Compound, Symmetry, Case, Functional, Remark, Result, observed
Pb2HfTiO6, R3m, -, DFT-PBEsol, -, calculated direct band gap 2.734 eV, -
rock-salt cadmium(II) telluride, Fm3̄m, -0.5% (001) biaxial strain, DFT-PBEsol, -, calculated band-gap energy 0.00 eV, "unstrained CdTe (cubic, F-43m): band gap = 1.45 eV"
2H-SiC, P63mc, +0.75% biaxial strain in the (0001) plane, DFT (LDA), -, frequency of the lowest Γ-point optical mode (negative values denote imaginary frequencies) 261.1 cm⁻¹, -
potassium hexabromoselenate(IV), Fm3̄m, -, HSE06@PBE, -, calculated direct band gap 2.980 eV, -
wurtzite beryllium monoxide, -, [0001] axis strained uniaxially by -1.6%, HSE06@PBE, -, calculated direct band gap 9.550 eV, unstrained BeO (P63mc): band gap = 10.6 eV
α-moly disilicide, -, "uniaxial strain ∥ [001]: +2.4%, transverse dimensions constant", PET-MAD-S 1.6 (machine-learned potential), without LO-TO splitting, highest optical phonon frequency at Γ 385 cm⁻¹, unstrained MoSi2 (I4/mmm): highest zone-centre phonon = 440 cm⁻¹ (Raman scattering)
SnGeSi10, Cm, -3% biaxial strain in the (100) plane, AM05, -, cell volume per atom 20.4 A^3/atom, -
W4Mo3, Fmm2, -, PET-OMAD-S (machine-learned potential), without LO-TO splitting, highest optical phonon frequency at Γ 243 cm⁻¹, -
HfO2, P42/nmc, -, DFT-PBE, -, a 3.589 Å; unit cell dimension c 5.228 Å; ρ 10.38 g cm⁻³; average nearest-neighbour interatomic distance 2.064 Å, HfO2 (phase not stated): density = 10.2 g/cm³
Mn₃Ni₂AgP₃, Amm2, -, RPBE, doubtful: it includes the strain energy of another functional's geometry, ΔH_f -0.22 eV/atom, -
AuIn₄, Ccce, -1% (010) biaxial strain, DFT-PBEsol, doubtful, total energy per atom referenced to zero strain 1.402 meV atom⁻¹, -
In₃P₂As, Cc, [001] axis strained uniaxially by -1%, DFT-PBEsol, -, cell volume per atom 26.1 A^3/atom, -
scandium orthoaluminate, R3c, -0.8% (0001) biaxial strain, DFT (LDA), -, a 4.985 Å; unit cell dimension c 13.10 Å; ρ 4.237 g cm⁻³; average nearest-neighbour interatomic distance 1.888 Å; d_min(O–first shell) 1.854 Å; longest O–neighbour distance in the first coordination sphere 2.167 Å, "unstrained ScAlO3 (perovskite, Pnma): density = 4.28 g/cm³"
Hf3ZrO8, Amm2, +5.4% shear strain between [010] and [100], PBE0, -, calculated direct band gap 6.501 eV, -
InGa₂P₂As, Imm2, -, DFT-PBEsol, -, conduction-band effective mass 0.06 m_e, -
NiCoO₂, R3̄m, -, SCAN, -, mean Fermi speed 4.557 10⁵ m/s, -
MgGePBi, R3m, pressurized to 8 GPa, PBE+D3(BJ), doubtful, N(E) within ~0.2 eV of E_F 0.306 states/eV per atom, -
tetragonal yttrium(III) phosphate, -, -, PET-OMAD-S (machine-learned potential), without LO-TO splitting, highest optical phonon frequency at Γ 1027 cm⁻¹, highest zone-centre phonon = 1058 cm⁻¹ (Raman)
Mo₃ReS₅Se₃, P3m1, [112̄0] axis strained uniaxially by +1.2%, rev-vdW-DF2, -, cell volume per atom 18.8 A^3/atom, -
LuGa₂AlO₆, Cm, -, SCAN, -, conduction-band effective mass 0.35 m_e, -
ordered CdS₀.₅Se₀.₅, R3̄m, -, DFT-r2SCAN, -, elastic constant C33 120.9 GPa; elastic constant C44 37.25 GPa; Hill-averaged Poisson ratio 0.296; longitudinal wave velocity of the polycrystalline aggregate 4.383 km/s; aggregate shear-wave velocity V_S 2.359 km/s; elastic Debye temperature θ_D 281.0 K, -
ordered InP₀.₇₅Sb₀.₂₅, Amm2, -, WC, -, cell volume per atom 27.5 A^3/atom, -
Ag₂In₂Sn, Cm, +2% (100) biaxial strain, DFT-PBE, -, cell volume per atom 23.2 A^3/atom, -
IrCoSi₂, P4/mmm, -, DFT-PBEsol, without LO-TO splitting, highest optical phonon frequency at Γ 454 cm⁻¹, -